Ni3Ag3Sn2 [R3m] | MACE-MPA-0 (machine-learned potential) (remark: without LO-TO splitting) | ω_max(Γ) 177 1/cm
RbAu3Se2 (rubidium gold selenide) [P-3m1], +1.5% [0001] uniaxial strain | GW (G₀W₀@PBE) | calculated band gap 2.32 eV
HfS2, sheet, +1% uniaxial strain along a shortest lattice vector | HSEsol | calculated direct band gap 2.855 eV
Ag2YInS4 (silver yttrium indium sulfide) [I-4] | PBE0@PBE | calculated direct band gap 3.271 eV
Ge2SiSn [P3m1], [11-20] axis strained by +3%, remaining dimensions unchanged | LDA | electronic density of states near the Fermi level (within about 0.2 eV) 0.070 states/eV per atom | energy difference ΔE with respect to the unstrained lattice 7.653 meV atom⁻¹ | uniaxial stress (tension positive) 3.465 GPa
Al3As6Ga4P [R3m], under 1.5 GPa pressure | PBEsol | calculated direct band gap 0.868 eV
rock-salt MgS [Fm-3m] | SevenNet-0 (machine-learned potential) | atomic volume 17.8 Å³ per atom; vs experiment: volume 17.61 Å³/atom (diffraction)
β′-AuZn, +2% biaxial strain in (001), no Poisson relaxation | PBEsol | electronic density of states near the Fermi level (within about 0.2 eV) 0.243 states/eV per atom | average electron speed at the Fermi level 14.49 10⁵ m/s | energy difference ΔE with respect to the unstrained lattice 8.899 meV atom⁻¹ | average in-plane normal stress (+ tensile, − compressive) 4.889 GPa
TiCrO3 [R32], +3% biaxial strain in the (0001) plane | PBE | atomic volume 10.5 Å³ per atom
ZrLi intermetallic [Pm-3m], in the ZrRu lattice | AM05 | electronic density of states near the Fermi level (within about 0.2 eV) 1.000 states/eV per atom | average electron speed at the Fermi level 3.360 10⁵ m/s
Li2SnCSiO7 [P21/m] | HSE06@PBE | calculated band gap 5.26 eV
PCoO3 [P4mm], at 5 GPa | PBEsol | a-axis lattice constant 3.512 Å | unit-cell edge length c 3.893 Å | density 4.770 g cm⁻³ | mean nearest-neighbor separation 1.840 Å
Sc3In2N5 (scandium indium nitride) [R-3m] | PET-OMAD-S (machine-learned potential) | ΔEf -1.17 eV/atom
Ta2NbC3 [P-6] | PBE | electronic density of states near the Fermi level (within about 0.2 eV) 0.664 states/eV per atom
KSbSe2 [P2/c], +1.5% [001] uniaxial strain | PBE | harmonic mean of the directional hole effective masses 1.435 mₑ | energy difference ΔE with respect to the unstrained lattice 0.658 meV atom⁻¹ | uniaxial stress (tension positive) 0.426 GPa
rammelsbergite (NiAs2) [Pnnm], +2.4% uniaxial strain along [010] | PBEsol | a-axis lattice constant 4.687 Å | lattice parameter b 5.892 Å | unit-cell edge length c 3.517 Å | density 7.130 g cm⁻³ | mean nearest-neighbor separation 2.359 Å | minimum distance from Ni to its nearest neighbors 2.359 Å; vs experiment: NiAs2 (Pnnm): a = 4.758, b = 5.795, c = 3.544 Å (diffraction, on the paper's own axes); unstrained NiAs2 (rammelsbergite, Pnnm): density 7.091 g/cm³ (calculated from cell, X-ray)
wurtzite BeTe | PBEsol | static k value 8.4
AlB2-type HfB2 [P6/mmm], at 16 GPa | PBEsol | electronic density of states near the Fermi level (within about 0.2 eV) 0.094 states/eV per atom | orientationally averaged unscreened plasma frequency 4.917 eV | unscreened plasma energy in the basal plane 5.013 eV | bare c-axis plasma frequency ωp,c 4.718 eV | ρ × λ (directional average) 20.85 10⁻¹⁶ Ω m² | product of resistivity and electron mean free path in the ab plane 20.06 10⁻¹⁶ Ω m²
AlIn2N3 (aluminum indium nitride) [Cc] | HSE06 | calculated direct band gap 1.790 eV
elpasolite Cs2I6LaLi | BLYP (remark: doubtful) | harmonic mean of the directional hole effective masses 1.204 mₑ
B1 AgCl | r²SCAN (remark: without LO-TO splitting) | ω_max(Γ) 116 1/cm; vs experiment: highest zone-centre phonon 105 cm⁻¹ (290 K, far-infrared reflection)
Li2PdO2 (lithium palladium oxide) [Immm] | B3LYP+D3(BJ) | calculated band gap 3.41 eV
W2MoReTe8 [Pm], -1.6% uniaxial strain along [100] | PBE+D3(BJ) | a-axis lattice constant 6.194 Å | lattice parameter b 3.462 Å | unit-cell edge length c 13.69 Å | density 9.476 g cm⁻³ | mean nearest-neighbor separation 2.717 Å | minimum distance from W to its nearest neighbors 2.713 Å
Al4P2AsSb [Cm] | r²SCAN | lowest zone-center optical phonon frequency (negative if imaginary) 73.58 1/cm